First-principles data

Within PBE, C54 titanium disilicide in Fddd, orthorhombic (under biaxial strain of +2.4% in the (001) plane) is found to have a volume per atom of 14.8 Å3/atom. Experimentally, unstrained TiSi2 (Fddd) has a volume of 14.14 Å³/atom (diffraction). Al3Ti2N3O4 in I-4m2, tetragonal was studied in PBEsol, where its volume per atom equals 10.7 Å3/atom. Within r2SCAN+rVV10, 1T-TiSe2 in P-3m1 is found to have a volume per atom of 22.1 Å3/atom. Experiment gives TiSe2 (P-3m1) a volume of 21.80 Å³/atom (diffraction). Y2CdP2Br2 in R3m, rhombohedral (under biaxial strain of -0.75% in the (0001) plane) was studied in PBE, where its volume per atom equals 29.7 Å3/atom. AlVC2 in P3m1, trigonal (under biaxial strain of +1% in the (0001) plane) was studied in PBEsol, where its volume per atom equals 10.6 Å3/atom. Within SevenNet-0 (machine-learned potential), YSc2InN4 in I4/mmm, tetragonal (-1.6% [110] uniaxial strain) is found to have a volume per atom of 12.7 Å3/atom. WCr7N8 in P3m1 was studied in PBEsol, where its volume per atom equals 8.2 Å3/atom. MoSn2 in P6222 was studied in r2SCAN, where its volume per atom equals 19.5 Å3/atom. B3AlN2Sb2 in Pmm2 was studied in PET-OMAD-S (machine-learned potential), where its volume per atom equals 13.8 Å3/atom. Within PBE+D3(BJ), Ga2AlB3N6 in P3m1, trigonal is found to have a volume per atom of 10.0 Å3/atom. TiTaN2 in P4/mmm, tetragonal was studied in r2SCAN, where its volume per atom equals 10.1 Å3/atom. ZnI2O6 in P21 (+1.5% biaxial strain in the (001) plane) was studied in AM05 (remark: doubtful: it relaxed to a cell whose proportions differ from the given one's by over 8%), where its volume per atom equals 14.1 Å3/atom. TiAl2 in Fm-3m, cubic was studied in PBEsol, where its volume per atom equals 19.4 Å3/atom. As measured, TiAl2 (Cmmm) has a volume of 16.09 Å³/atom (diffraction). Cr4C3N in Pm-3m, cubic was studied in PBEsol (remark: not the ground state), where its volume per atom equals 8.3 Å3/atom. Within PBEsol, L12 AuCu3 in Pm-3m, cubic (under biaxial strain of +0.8% in the (001) plane) is found to have a volume per atom of 13.0 Å3/atom. In experiments on unstrained AuCu3 (Pm-3m), the volume is 13.08 Å³/atom (diffraction). Within PBE, SnMoO5 in I4mm, tetragonal (P = 1.5 GPa) is found to have a volume per atom of 18.7 Å3/atom.